Task: estimate the DFT (PBEsol) result for AlO6Pb2Ta (space group Fm-3m, no. 225).
Answer: atomic volume 12.0 A^3/atom

Q: What does MACE-MPA-0 (machine-learned potential) give for orthorhombic tridymite (SiO2) (space group C2221) (-1% uniaxial strain along [001])?
A: The atomic volume is 15.7 A^3/atom.
Experiment gives unstrained SiO2 (C2221) a volume of 15.08 Å³/atom (diffraction).

Q: What does PET-OMat-S (machine-learned potential) give for yuanjiangite (AuSn)?
A: The atomic volume is 23.9 A^3/atom.
In experiments on AuSn (P63/mmc), the volume is 22.35 Å³/atom (diffraction).

Task: estimate the PET-OMat-S (machine-learned potential) result for In2Ti3V (space group P4/mmm, no. 123) (at a pressure of 10 GPa).
Answer: atomic volume 16.6 A^3/atom

Q: What does r2SCAN+SOC give for Au2BaInZn (space group F222, no. 22)?
A: The atomic volume is 24.5 A^3/atom.

Q: What does DFT (PBEsol) give for Al3Nb2Ni (space group R-3m, no. 166)?
A: The atomic volume is 14.6 A^3/atom.

Task: estimate the HSE06 hybrid DFT result for Au3Bi2CsNa2 (space group R-3m, no. 166).
Answer: atomic volume 31.1 A^3/atom

Task: estimate the Stillinger-Weber (force field) result for CdHgSe3Zn (space group Cc, no. 9) (uniaxial strain ε = -1% along [010]).
Answer: atomic volume 26.0 A^3/atom

Q: What does MEAM (force field) give for PdCo8 (space group I4/mmm) (+3% biaxial strain in the (001) plane)?
A: The atomic volume is 11.9 A^3/atom.

Q: What does PBE0 give for Mg2SiO4 (space group Cmc21) (at 20 GPa)?
A: The atomic volume is 7.9 A^3/atom.
Experiment gives Mg2SiO4 (Pnma) at ambient pressure a volume of 10.37 Å³/atom (295 K, diffraction).

Q: What does DFT (PBEsol) give for CsRbTe (space group P4/nmm)?
A: The atomic volume is 53.3 A^3/atom.

Task: estimate the DFT (PBEsol) result for BiO2Y2 (space group I4/mmm, no. 139) (+1.2% equibiaxial strain in (100)).
Answer: atomic volume 19.9 A^3/atom

Task: estimate the r2SCAN meta-GGA result for Co2NiCu3Sn6 (space group R-3) (at 8 GPa).
Answer: atomic volume 16.6 A^3/atom

Task: estimate the r2SCANh result for GaH6PbTl (space group P3m1, no. 156).
Answer: atomic volume 14.0 A^3/atom

Task: estimate the BEEF-vdW result for IrSn (space group Cmcm, no. 63).
Answer: atomic volume 20.2 A^3/atom
Experimentally, IrSn (P63/mmc) has a volume of 19.05 Å³/atom (diffraction).

Task: estimate the HSEsol+SOC result for Ge5Pb3 (space group Amm2, no. 38) (+1.5% equibiaxial strain in (010)).
Answer: atomic volume 29.0 A^3/atom

Task: estimate the DFT-LDA result for ordered CuIn0.5Ga0.5Se1.5S0.5 (space group P1, no. 1).
Answer: atomic volume 21.5 A^3/atom

Q: What does r2SCAN meta-GGA give for Ba2BrH3 (space group P-3m1, no. 164)?
A: The atomic volume is 21.9 A^3/atom.
In the lab, it shows a volume of 21.56 Å³/atom (diffraction).

Q: What does r2SCAN meta-GGA give for Ga4N6ScY (space group P3m1, no. 156)?
A: The atomic volume is 12.9 A^3/atom.

Q: What does DFT-LDA give for ordered Y2Mg0.5Zn0.5 (space group P4/mmm, no. 123)?
A: The atomic volume is 25.5 A^3/atom.

Q: What does r2SCAN meta-GGA give for Au5Cr2Ir (space group I4/mmm, no. 139)?
A: The atomic volume is 16.3 A^3/atom.

Q: What does DFT (PBEsol) give for Ca2HSb (space group P4/nmm, no. 129)?
A: The atomic volume is 22.0 A^3/atom.

Task: estimate the r2SCAN meta-GGA result for ordered Sc0.25In0.25Ga0.5N (space group P3m1, no. 156) (at a pressure of 4.5 GPa).
Answer: atomic volume 12.9 A^3/atom

Task: estimate the optB88-vdW result for AlBCu2S4 (space group I-4, no. 82) (+1.6% equibiaxial strain in (001)).
Answer: atomic volume 16.8 A^3/atom